Computed values

At the r2SCAN level, double perovskite MoO6Sr2Zn [I4/m] shows a volume per atom of 12.5 Å³/atom. In the lab, it shows a volume of 12.46 Å³/atom (diffraction). At the PBEsol+D3 level, AgP2 [P2_1/c] ((001) biaxial strain, ε = -1%) (remark: doubtful: the k-points may have missed a band edge, or a crossing of bands) shows an effective mass of electrons of 0.47 m_0. At the LDA level, GeIrNiSi [Pmc2_1] ([001] axis strained uniaxially by +1.2%) (remark: doubtful) shows a strain energy of 1.432 meV per atom. According to rev-vdW-DF2, MoSeTe [P3m1] (remark: doubtful) has a mean density of states in a window of roughly ±0.2 eV centred on EF of 0.308 states/eV per atom. According to MACE-MPA-0+D3(BJ) (machine-learned potential), In3P2Sb [Cc] has a Voigt–Reuss–Hill shear modulus of 22.87 GPa, a polycrystalline Young's modulus (Hill) of 61.00 GPa, a Voigt-Reuss-Hill Poisson ratio ν_VRH of 0.334, an empirically estimated Vickers hardness of 3.453 GPa, an isotropic aggregate VP of 4.210 km s⁻¹ and a vt (polycrystal) of 2.104 km s⁻¹. According to GFN1-xTB (tight binding), AuCoNi2Si4 [Pm] ((001) biaxial strain, ε = -3%) (remark: doubtful: it relaxed to a cell whose proportions differ from the given one's by over 8%) has a strain energy of 9.954 meV per atom and an average in-plane stress (tensile positive) of -3.731 GPa. According to SevenNet-l3i5 (machine-learned potential), O2Ti [P6_222] has a volume per atom of 20.2 Å³/atom. Measurements on O2Ti (P42/mnm) find a volume of 10.40 Å³/atom (diffraction). According to SevenNet-l3i5 (machine-learned potential), Al8Cu2PtRu [C2] ((001) biaxial strain, ε = -0.5%) has a volume per atom of 15.4 Å³/atom. At the r2SCAN level, Ba2Cl2O [Cmmm] (cell parameters taken from Ba2OBr2) shows a calculated energy band gap of 3.44 eV. According to PBEsol, HfNiSi4Ti2 [Pm] ((010) biaxial strain, ε = -3%) has an a-axis length of 4.899 Å, a lattice constant b of 3.797 Å, a unit-cell edge length c of 6.052 Å, a ρ of 6.625 g/cm³, an average nearest-neighbor distance of 2.429 Å and a smallest first-neighbour distance of titanium of 2.487 Å. At the PBEsol level, lonsdaleite Si shows a calculated lowest direct bandgap of 0.959 eV. In experiments on Si (Fd-3m), the smallest direct gap is 3.3 eV (approximate direct optical transition threshold). At the PBE level, Ba3O9RuSnZr [Amm2] (remark: doubtful) shows a max. atomic spin moment ms of 1.396 μ_B. According to PET-OMAD-S (machine-learned potential), K2S3 [Pnma] has a formation energy per atom of -0.83 eV atom⁻¹. Experimentally, K2S3 (orthorhombic, Cmc21) has a formation enthalpy of -474 kJ/mol. At the r2SCAN level, CrNiO4Rb3 [Cmcm] shows a net magnetic moment μ of 0.33 μB/atom. According to r2SCAN, SiO2 [C2/c] has a calculated energy band gap of 6.21 eV. Measurements on SiO2 (phase not stated) find a band gap of 9.0 eV (indirect). At the PBEsol level, NbP [F-43m] shows a mean density of states in a window of roughly ±0.2 eV centred on EF of 1.026 states/eV per atom, a mean Fermi velocity ⟨vF⟩ of 2.947 10⁵ m/s and a total-energy difference E − E_I41md of 1084 meV per atom.